Calculated properties

Task: estimate the DFT (LDA) result for Ni3Sn4 (C2/m, no. 12) (under 10 GPa).
Answer: mean atomic volume 16 A^3/atom
In experiments on Ni3Sn4 (C2/m) at ambient pressure, the volume is 17.86 Å³/atom (diffraction).

Task: estimate the DFT-PBEsol result for TbRu2B2 (I4/mmm, no. 139).
Answer: mean atomic volume 14 A^3/atom

Q: What does DFT-PBEsol give for RhCd2Zn3 (P4/mmm, no. 123)?
A: The mean atomic volume is 16 A^3/atom.

Q: What does AM05 give for Ca3AuAl3Ge2 (P-62m, no. 189)?
A: The mean atomic volume is 20 A^3/atom.